Calculated properties

In experiments on Sr2MgSi2O7 (P-421m), the volume is 13.81 Å³/atom (293 K, diffraction). r²SCAN gives Sr-åkermanite (distrontium magnesium disilicate) a V/N of 13.8 Å3/atom. r²SCAN gives the (0001) surface of Ca4Ta2O9 [P-3c1] a surface formation energy of 0.86 J m⁻². HSE06, intrinsic part, bands filled at 300 K predicts that PdGeTe4 [P2/m] has an intrinsic spin Hall conductivity calculated with HSE06 of 72 ħ/e S/cm and a SHC for spin along the spin-current direction (HSE06) of 149 ħ/e S/cm. AMSET without the carriers' screening of phonons (r²SCAN's bands fitted to HSE06's, with spin-orbit coupling) predicts that CuHg2AlTe4 [I-4] (temperature: 300, bands: hse06, carriers: holes, doping: 19) has an AMSET hole drift mobility at T = 300 K of 68 cm2/V·s, a hole mobility μh at 300 K along the second-highest-mobility axis (AMSET) of 64 cm2/V·s, a polar optical phonon (POP) fraction of intrinsic hole scattering at 300 K of 96 %, an inverse hole lifetime due to polar phonons in the impurity-free crystal at 300 K of 54.8 per ps, a hole mobility at p = 10¹⁹ cm⁻³ and 300 K (AMSET) of 57 cm2/V·s and an AMSET-predicted p-type electrical conductivity at a carrier density of 10¹⁹ cm⁻³ and T = 300 K of 91 S/cm. r²SCAN+rVV10 predicts that chalcopyrite BeSiAs2 has a V/N of 18.8 Å3/atom. r²SCAN gives La2CuSi [Amm2] a shear modulus of 23 GPa and a tensile modulus of 61 GPa. r²SCAN+rVV10 gives AgCuHgSiS4 [Pc] a V/N of 20.4 Å3/atom. r²SCAN gives PtGaGe [F-43m] a V/N of 17.7 Å3/atom. r²SCAN gives AgNpSe2 [P21/c] a crystallographic density Dx of 8.53 g cm⁻³, a formation energy with respect to competing phases of 17 meV atom⁻¹ and an E_coh per atom of 4.33 eV per atom. r²SCAN+U gives Ni4SnGeO8 [Immm] (temperature: 300) (remark: without scattering by spins) a r2SCAN+U Boltzmann-transport lattice thermal conductivity κl along the highest-κ direction at 300 K of 14.56 W m⁻¹ K⁻¹, an average lattice thermal conductivity of the isotopically pure crystal at 300 K (BTE, r2SCAN+U) of 10.64 W m⁻¹ K⁻¹, a lattice thermal conductivity along the a axis at 300 K from the Boltzmann transport equation with r2SCAN+U of 14.56 W m⁻¹ K⁻¹, a κ_lat,b (300 K, BTE, r²SCAN+U) of 8.07 W m⁻¹ K⁻¹ and a c-axis lattice thermal conductivity at 300 K from the Boltzmann transport equation with r2SCAN+U of 8.71 W m⁻¹ K⁻¹. r²SCAN, of the electrons alone, at long wavelengths predicts that LiInSiO4 olivine has a refractive index anisotropy (Δn) of 0.034 and an optical refractive index of 1.769. r²SCAN+rVV10 with the gap of HSE06, with independent particles gives Sr4Cu2O7 [P21/c] a film k at 633 nm of 0.00 and a thin-film refractive index (n) at λ = 633 nm of 2.99. r²SCAN+rVV10 predicts that MgRhBi [Cmcm] has an E_form of -0.29 eV per atom. r²SCAN+rVV10 predicts that Ag2ZnSiTe4 [I-42m] has a bulk modulus of 50 GPa. r²SCAN+rVV10 predicts that the (0001) surface of CaGeSe2 [R-3m] has a surface formation energy of 0.36 J m⁻². r²SCAN+rVV10 predicts that AuAsO4 [C2/c] has an E_form of -0.81 eV per atom. r²SCAN gives the (101) face of Hf2Co [I4/mcm] a surface formation energy of 2.08 J m⁻². GGA-PBEsol predicts that Hf2Ti2C3 [R-3m] has an E_form of -0.83 eV per atom. r²SCAN gives ScTaN2 [P63/mmc] an E_form of -1.87 eV per atom. r²SCAN gives Zn2SiS4 [I-4] (temperature: 300) a lattice thermal conductivity along the most conductive direction at 300 K (BTE, r2SCAN) of 11.28 W m⁻¹ K⁻¹, an isotopically pure average lattice thermal conductivity at 300 K (r2SCAN, BTE) of 11.33 W m⁻¹ K⁻¹, a r2SCAN BTE 4ph share of heat-carrying phonon scattering at T = 300 K of 6.4 %, a mean free path above which phonons carry half of the heat at 300 K (Boltzmann transport, r²SCAN) of 207.7 nm, an a-axis lattice thermal conductivity at 300 K (r2SCAN, phonon BTE) of 11.28 W m⁻¹ K⁻¹ and a κL along b at 300 K (r2SCAN, phonon BTE) of 11.28 W m⁻¹ K⁻¹. Experiment gives ZnAs (Pbca) a thermal conductivity of 2 W/(m K) (295 K, total conductivity measured at 2-400 K). HSE gives orthorhombic zinc monoarsenide (temperature: 300) a c-axis lattice thermal conductivity at 300 K from the Boltzmann transport equation with HSE06 of 3.45 W m⁻¹ K⁻¹. r²SCAN gives Bi8S3 [R-3m] a crystallographic density Dx of 8.34 g cm⁻³, a formation energy with respect to competing phases of 37 meV atom⁻¹, an E_coh per atom of 2.62 eV per atom and a DOS at the Fermi level of 0.06 per eV per atom. r²SCAN+rVV10 gives YInSe3 [Pnma] a V/N of 23.9 Å3/atom. GGA-PBEsol gives the (100) surface of Sr2Ga [Pnma] a surface formation energy of 0.53 J m⁻². r²SCANh gives Zr3TiGe4O12 [Pm] a calculated electronic band gap of 3.61 eV. HSE gives GaAlBr4 [Pnna] a calculated Eg^dir of 5.04 eV, a crystallographic density Dx of 3.11 g cm⁻³ and a formation energy with respect to competing phases of -20 meV atom⁻¹. r²SCAN+rVV10 gives CaErTe2 [R-3m] (remark: 4f moments left out) a net magnetization of 0.00 μB per atom. r²SCAN with the coupling to phonons predicts that Zr6AgIn [Pm-3] has a r2SCAN Sommerfeld coefficient of 28.12 mJ/(mol K²). r²SCAN gives NaBeSb [P63/mmc] a calculated Eg^dir of 1.94 eV. HSE gives Ca2(CN2)F2 [P-3m1] a calculated Eg^dir of 5.40 eV. r²SCAN+rVV10 predicts that NaDyCl4 [P-1] (remark: 4f moments left out) has a net magnetization of 0.00 μB per atom. r²SCAN+rVV10 gives the (001) face of AgInSnS4 [Imma] an ionization potential (IP) of 5.59 eV.